DFT results

* BaAlGe in P63/mmc: DFT (PBEsol) logarithmic mean energy of the phonons that couple 7.2 meV, London penetration depth without defects 83 nm, coherence length without defects 45 nm, spread of the superconducting gap over the Fermi surface 32 %, product of λ and the phonons' mean square energy 139 meV²
* CsAlBi4 in Pnma: r2SCAN+rVV10 energy of formation -0.23 eV/atom
* Sm$_{3}$AgSiSe$_{3}$S$_{4}$ in P6$_{3}$: DFT (r2SCAN) bulk modulus 68 GPa
* Y$_{3}$N$_{2}$F$_{2}$ in Cmcm: r2SCAN+D4 density 5.22 g/cm³, energy above competing phases 268 meV/atom, states at Fermi level 0.24 per eV per atom
* NaSrCa$_{2}$Nb$_{4}$O$_{12}$ in Pm: DFT (r2SCAN) shear modulus 89 GPa, Young's modulus 226 GPa
* copper(II) titanate in P$\bar{1}$: r2SCAN+U bulk modulus 144 GPa
* LiZrPtIn in F$\bar{4}$3m: r2SCAN+rVV10 calculated least direct gap 1.85 eV
* α-bismuth(III) telluride: r2SCAN+rVV10 shear modulus 18 GPa, Young's modulus 45 GPa; vs measured: shear modulus 18 GPa (polycrystal, 300 K, resonant ultrasound), Young's modulus 32 GPa
* calcium indium sulfide in Cccm: SCAN volume 24.6 Å³/atom; vs measured: CaIn2S4 (Fd-3m): volume 22.33 Å³/atom (diffraction)
* Sr$_{5}$Ca$_{4}$MgTe$_{10}$ in R$\bar{3}$m: Meep, on r2SCAN with the gap of HSE06 wire-grid transmittance at 248 nm 41 %
* Sn$_{2}$Ge in P4$_{2}$/ncm: DFT (r2SCAN) density 5.37 g/cm³, energy above competing phases 39 meV/atom
* AuPo$_{2}$Te$_{3}$ in Cmcm: DFT-LDA calculated band gap 0.00 eV
* ScMg$_{3}$Pt$_{4}$ in Pmma: DFT (r2SCAN) volume 16.1 Å³/atom
* ordered Ga$_{0.5}$Al$_{0.5}$N in P3m1: hybrid DFT (HSE06) volume 10.9 Å³/atom
* TlAu$_{3}$S$_{2}$ in P$\bar{3}$m1: DFT (PBEsol) calculated band gap 0.58 eV
* ordered Mg$_{0.125}$Cd$_{0.875}$Te$_{2}$ in P$\bar{1}$, temperature: 900, bands: hse06, carriers: electrons, doping: 19: phonons at Γ and the response to a field (r2SCAN+rVV10) static permittivity, as AMSET was given it 19.9, polar phonon's effective energy 15 meV
* rock-salt gallium(III) nitride in Fm$\bar{3}$m: hybrid DFT (HSE06) net moment 0.00 μB/atom
* PrB$_{2}$C$_{2}$ in P4/mbm: DFT (r2SCAN) (remark: 4f levels left out) calculated band gap 0.00 eV
* TlIr$_{3}$Sb$_{2}$Te$_{6}$ in C2/m: DFT (r2SCAN) net moment 0.00 μB/atom
* LiAl2TaN4 in Pmn21, (110) surface: DFT (r2SCAN) ionization energy 5.59 eV
* ScHf$_{5}$C$_{6}$ in P4/mmm: DFT (r2SCAN) shear modulus 169 GPa, Young's modulus 408 GPa
* Y$_{2}$MnO$_{5}$ in C2/m, temperature: 300: DFT (r2SCAN) (remark: without scattering by spins) lattice thermal conductivity in its best direction at 300 K by the Boltzmann equation in r2SCAN 18.65 W/(m K), mean lattice thermal conductivity with one isotope of each element at 300 K by the Boltzmann equation in r2SCAN 16.30 W/(m K), lattice thermal conductivity along a at 300 K by the Boltzmann equation in r2SCAN 13.22 W/(m K), lattice thermal conductivity along b at 300 K by the Boltzmann equation in r2SCAN 18.65 W/(m K), lattice thermal conductivity along c at 300 K by the Boltzmann equation in r2SCAN 17.35 W/(m K)
* InMoO$_{3}$ in R3c: r2SCAN+U shear modulus 69 GPa, Young's modulus 185 GPa
* rock-salt ZrC in Fm-3m: DFT (r2SCAN) phonon-limited resistivity at 300 K 18.2 μΩ cm; vs measured: resistivity 42 μΩ cm (298 K)